Calculated properties

Within PET-MAD-S 1.6 (machine-learned potential), PbVCSn in Pmm2 is found to have a softest optical mode frequency at q = 0 (negative if unstable) of -52.17 cm-1. Within PET-OMat-S+D3(BJ) (machine-learned potential), zinc-blende InAs in F-43m (-1.5% uniaxial strain along [111]) is found to have a softest optical mode frequency at q = 0 (negative if unstable) of 210.2 cm-1. Hf₃Mo₂N₅ in Immm was studied in SevenNet-l3i5 (machine-learned potential), where its softest optical mode frequency at q = 0 (negative if unstable) equals -59.82 cm-1. CsCl-type YZn (+2% isotropic strain within the (111) plane) was studied in LDA, where its softest optical mode frequency at q = 0 (negative if unstable) equals 135.9 cm-1. Within PBEsol, spinel MgGa₂O₄ (-1% isotropic strain within the (001) plane) is found to have a softest optical mode frequency at q = 0 (negative if unstable) of 130.2 cm-1, a mean high-frequency relative permittivity of 3.665, a mean long-wavelength refractive index of 1.915 and a double refraction (n_e − n_o) of 0.003. In the lab, unstrained MgGa2O4 (spinel, Fd-3m) shows a refractive index of 1.869 (single crystal, at 800 nm, ellipsometry). WMoS₂Te₂ in P-6m2 was studied in PBE+D3(BJ), where its softest optical mode frequency at q = 0 (negative if unstable) equals 30.69 cm-1. Within PBEsol, hexagonal LiIO₃ is found to have a softest optical mode frequency at q = 0 (negative if unstable) of 111.8 cm-1, a mean high-frequency relative permittivity of 4.080, a mean long-wavelength refractive index of 2.020 and a double refraction (n_e − n_o) of -0.132. When it is measured, the electronic permittivity is 3.06 (along c, measured optical dielectric tensor), the refractive index is 1.86 (single crystal) and the size of the birefringence is 0.15 (α, single crystal, approximate, no - ne). Within PET-OMAD-S (machine-learned potential), VWCP in R3m is found to have a softest optical mode frequency at q = 0 (negative if unstable) of 200.0 cm-1. Pb₄Cd₂Se₄TeS in Amm2 was studied in MACE-MPA-0 (machine-learned potential), where its softest optical mode frequency at q = 0 (negative if unstable) equals -61.39 cm-1. Ti₂Pt₂GeSi in R3m was studied in MACE-MPA-0 (machine-learned potential), where its softest optical mode frequency at q = 0 (negative if unstable) equals 81.11 cm-1. In₂PAs in P-4m2 was studied in LDA, where its softest optical mode frequency at q = 0 (negative if unstable) equals 59.33 cm-1. Within PBEsol, CaF₂ in Pnnm is found to have a softest optical mode frequency at q = 0 (negative if unstable) of 50.15 cm-1, a mean high-frequency relative permittivity of 2.132 and a mean long-wavelength refractive index of 1.460. When CaF2 (fluorite, Fm-3m) is measured, the electronic permittivity is 2.06 (above 10^12 Hz) and the refractive index is 1.43 (at 1000 nm). LuAl₃O₆ in R3 was studied in MACE-MPA-0 (machine-learned potential), where its softest optical mode frequency at q = 0 (negative if unstable) equals 160.2 cm-1. Within PBEsol, Li2MnO2 in P-3m1 (+0.5% uniaxial strain along [0001]) is found to have a softest optical mode frequency at q = 0 (negative if unstable) of 157.5 cm-1. InGaAlSb₃ in P3m1 (+1.5% isotropic strain within the (0001) plane) was studied in PET-OMat-S (machine-learned potential), where its softest optical mode frequency at q = 0 (negative if unstable) equals 32.32 cm-1. Within SevenNet-l3i5 (machine-learned potential), Mo₃Ni₂Al₄ in C222 is found to have a softest optical mode frequency at q = 0 (negative if unstable) of -95.98 cm-1. HfTiS4 in P21/m was studied in MACE-MPA-0 (machine-learned potential), where its softest optical mode frequency at q = 0 (negative if unstable) equals 54.57 cm-1. HgZnSSe in P3m1 (-0.8% isotropic strain within the (0001) plane) was studied in Stillinger-Weber (force field), where its softest optical mode frequency at q = 0 (negative if unstable) equals 38.89 cm-1. Within PBEsol, hcp La in P6₃/mmc is found to have a softest optical mode frequency at q = 0 (negative if unstable) of 32.61 cm-1. 1T-TiTe₂ in P-3m1 was studied in PBE+D3(BJ), where its softest optical mode frequency at q = 0 (negative if unstable) equals 102.0 cm-1. Sn₂GeSi in R3m (at 0.5 GPa) was studied in PBEsol, where its softest optical mode frequency at q = 0 (negative if unstable) equals 44.68 cm-1. PbHgSeTe in P3m1 was studied in MACE-MPA-0 (machine-learned potential), where its softest optical mode frequency at q = 0 (negative if unstable) equals 18.03 cm-1. delta-WN was studied in PBE, where its softest optical mode frequency at q = 0 (negative if unstable) equals 453.9 cm-1. YbPbTe₂ in R-3m was studied in SevenNet-0 (machine-learned potential), where its softest optical mode frequency at q = 0 (negative if unstable) equals 41.72 cm-1.